Computed values

In the lab, PbTiO3 (tetragonal perovskite, P4mm) at ambient pressure shows a highest zone-centre phonon of 626.8 cm⁻¹ (ceramic, 300 K, unpolarised Raman). PBEsol predicts that cubic PbTiO$_{3}$ (under an applied pressure of 16 GPa) (remark: without LO-TO splitting) has a highest zone-center phonon frequency of 591 cm-1. LDA predicts that ordered K$_{0.5}$Na$_{0.5}$TaS$_{3}$ (P4/mmm, No. 123) (under an applied pressure of 2 GPa) (remark: doubtful) has a density of states within about 0.2 eV of the Fermi level of 0.307 states/eV per atom. PBE gives ordered Mo$_{0.2}$W$_{0.8}$Ge$_{0.6}$Si$_{1.4}$ (Cm, No. 8) a density of states within about 0.4 eV of the Fermi level of 0.163 states/eV per atom. r2SCAN predicts that ZrNbO$_{4}$ (P$\bar{4}$m2, No. 115) has a density of states within about 0.2 eV of the Fermi level of 0.647 states/eV per atom. PBE predicts that Ba$_{3}$GeS$_{4}$ (Pm$\bar{3}$m, No. 221) has a calculated band gap of 1.27 eV. PW91 gives ordered Si$_{0.5}$Ge$_{0.5}$ (Pmna, No. 53) ([100]–[010] shear strain: +1.5%) an energy relative to the unstrained cell of 0.641 meV/atom and a shear stress of 0.619 GPa. PBE0@PBE predicts that a 2D sheet of GeSb$_{2}$Te$_{4}$ has a calculated band gap of 1.57 eV. PBEsol gives Ba2ZrSnO6 (P4/mmm) (+0.5% uniaxial strain along [100]) (remark: doubtful) a hole mass (harmonic mean over directions) of 1.327 m_e. PBE predicts that ordered Sn$_{0.5}$Ge$_{0.25}$Si$_{0.25}$O$_{2}$ (Cmm2, No. 35) has a longest distance from Ge to its first shell of neighbours of 1.991 Å. SevenNet-l3i5 (machine-learned potential) predicts that AuAg$_{3}$In (R3m, No. 160) has a volume of 19.2 Å³/atom. In the lab, TiO2 (I41/amd) at ambient pressure shows a volume of 11.37 Å³/atom (298 K, diffraction). rigid-ion Morse (force field) predicts that TiO$_{2}$ (anatase) (under an applied pressure of 8 GPa) has a volume of 11.0 Å³/atom. MACE-MPA-0 (machine-learned potential) gives TiTaO$_{4}$ (P$\bar{4}$m2, No. 115) a volume of 10.5 Å³/atom. HSE06@PBE gives MgY$_{2}$Te$_{4}$ (P$\bar{6}$m2, No. 187) (+2% (0001) biaxial strain) a calculated band gap of 1.96 eV. PBEsol predicts that Mg$_{2}$ScPO$_{2}$ (I4/mmm, No. 139) has a density of states within about 0.2 eV of the Fermi level of 0.020 states/eV per atom. GFN1-xTB (tight binding) gives Ti$_{4}$NbN$_{5}$ (C2/m, No. 12) (+0.75% (100) biaxial strain) an energy relative to the unstrained cell of 1.327 meV/atom and a mean in-plane stress, positive in tension of 3.127 GPa. MACE-MPA-0 (machine-learned potential) predicts that La2YLuO6 (P21/c) has a formation energy of -3.68 eV/atom. optB88-vdW gives WSSe (P$\bar{3}$m1, No. 164) (uniaxial [1$\bar{1}$00] strain of +2.4%) a volume of 20.3 Å³/atom. rVV10 predicts that scheelite SrWO$_{4}$ (I4$_{1}$/a, No. 88) has a calculated smallest direct gap of 4.532 eV. r2SCAN predicts that a 2D sheet of Sb$_{2}$Te$_{3}$ has an electron affinity of 4.32 eV. PBEsol gives beta-FeB (Pnma, No. 62) (+0.8% (001) biaxial strain) a longest distance from B to its first shell of neighbours of 1.797 Å and a strain normal to the (001) plane of -0.611 %. EAM (force field) predicts that FePtPd (P3m1, No. 156) (remark: not the ground state) has a lowest optical phonon at the zone centre (negative if imaginary) of 72.98 cm⁻¹. PET-OMat-S (machine-learned potential) predicts that YNi2Ga2C (I4/mmm) has a formation energy of -0.24 eV/atom. PBEsol predicts that HfZrCN (P$\bar{6}$m2, No. 187) (biaxially strained by -3% in the (0001) plane, cell otherwise fixed) (remark: doubtful: it includes the strain energy of another functional's geometry) has an energy relative to the unstrained cell of 12.34 meV/atom. MACE-MPA-0 (machine-learned potential) gives Sr$_{2}$LaIrO$_{6}$ (R$\bar{3}$, No. 148) an elastic constant C44 of 28.88 GPa, a Poisson's ratio (Hill average) of 0.371, a longitudinal speed of sound in a polycrystal of 4.901 km/s, a transverse speed of sound in a polycrystal of 2.218 km/s and an elastic Debye temperature of 300.8 K. PBE+D3(BJ) gives demicheleite-(Br) (BiSBr) (Pnma) (-4.5% biaxial strain in the (100) plane, other dimensions held) an energy relative to the unstrained cell of 30.62 meV/atom and a mean in-plane stress, positive in tension of -4.675 GPa. optB86b-vdW predicts that Ge$_{2}$BiGaTe$_{5}$ (P3m1, No. 156) (P3m1 ordered phase, 40% dissimilar pairs) has a density of states within about 0.4 eV of the Fermi level of 0.342 states/eV per atom. mBJ gives RbCuMnS$_{2}$ (I$\bar{4}$m2, No. 119) (-1.5% (001) biaxial strain) a calculated band gap of 1.23 eV. rev-vdW-DF2 predicts that HfSn$_{3}$S$_{7}$Se (P3m1, No. 156) (under an applied pressure of 6 GPa) has a calculated band gap of 0.34 eV. GFN1-xTB (tight binding) gives BAl3P2As2 (Pmm2) (remark: without LO-TO splitting) a highest zone-center phonon frequency of 564 cm-1. SevenNet-l3i5 (machine-learned potential) predicts that TaNbN2 (P321) (-1.5% uniaxial strain along [1-100]) has an energy relative to the unstrained cell of 2.004 meV/atom and a uniaxial stress, positive in tension of -3.664 GPa. PET-OMat-S (machine-learned potential) predicts that FeNi$_{9}$ (P$\bar{6}$m2, No. 187) has a bulk modulus of 178 GPa. LDA predicts that W$_{5}$Co (Cmmm, No. 65) (under an applied pressure of 2.5 GPa) has a net magnetic moment of 0.22 μB/atom.